Calculated properties

Experiment gives Si (Fd-3m) a volume of 20.02 Å³/atom (diffraction). optB88-vdW gives c-Si a V/N of 20 Å^3/atom.

In the lab, unstrained CsHSO4 (P21/c) shows a volume of 16.31 Å³/atom (diffraction). DFT (PBE) gives CsHSO₄ in #14 ((100) plane strained biaxially by -1.5%) a V/N of 17 Å^3/atom.

DFT (PBEsol) predicts that an atomically thin sheet of CaH₂O₂ (+3% equibiaxial in-plane strain) has an EA of 0.4 eV.

DFT (LDA) gives W₂B in #140 a DOS within ~0.2 eV of EF of 0.572 states/eV per atom.

AM05 gives Co₄HfZrSi₄ in #65 a theoretical electronic band gap of 0.0 eV.

PBE+U gives Cs₂FeP₂O₇ in #9 a length of lattice vector a of 7.617 Å, a b lattice parameter of 13.23 Å, a unit-cell edge length c of 10.28 Å and a β (conventional cell) of 110.7 deg.

DFT (r2SCAN) predicts that CrFePtNi in #25 has a formation energy of -0.2 eV atom⁻¹.

DFT (PBE) gives GaAl₂N₂As in #44 a lowest ω_opt(Γ) (< 0 if imaginary) of 118.3 cm-1.

MACE-MPA-0 (machine-learned potential) gives Ta12Pt2AgAl in P2/m (remark: without LO-TO splitting) a top zone-centre optical mode of 180 cm-1.

PET-MAD-S 1.6+D3(BJ) (machine-learned potential) predicts that RbSnBr3 in Pm-3m (+0.5% biaxial strain in the (111) plane) has an energy difference ΔE with respect to the unstrained lattice of 0.122 meV atom⁻¹ and an average in-plane stress (tensile positive) of 0.104 GPa.

PBE+D3(BJ) predicts that Ge₂S₂SeTe in #156 has a density of 5.249 g/cc, a mean nearest-neighbour distance of 2.546 Å, a length of lattice vector a of 3.487 Å, a unit-cell edge length c of 12.49 Å and a Ge-site bond length averaged over the 6 nearest neighbours of 2.603 Å.

DFT (LDA) gives Zr2AlC MAX phase in P63/mmc (-3% biaxial strain in the (0001) plane) a theoretical electronic band gap of 0.0 eV.